Calculated properties

monoclinic Ag₂MgGeO₄(101) surface (space group Pc, #7) by r2SCAN (remark: may be polar) => surface energy 0.96 J/m²
L10 TiGa (space group P4/mmm, #123) by the RPA on formation and cohesion (on r2SCAN's orbitals) => cohesive energy by the RPA 4.16 eV per atom
cubic Fe₁₀GaB₃ (space group Fm3̄m, #225) by r2SCAN => magnetic moment 1.68 μB per atom
baghdadite (Ca₃ZrSi₂O₉) by r2SCAN => volume 13.0 Å³ per atom; vs experiment: volume 13.05 Å³/atom (diffraction)
tetragonal LaRhPdGe₂ (space group P4/nmm, #129) by r2SCAN => shear modulus 53 GPa, Young's modulus 140 GPa
Ni2CrS4 (space group Cm) by r2SCAN => formation energy -0.63 eV per atom
rhombohedral ScAl(BO₃)₂ (space group R3̄, #148) by HSE06 => theoretical band gap 6.44 eV
hexagonal SrP (space group P6̄2m, #189) by r2SCAN => formation energy -1.25 eV per atom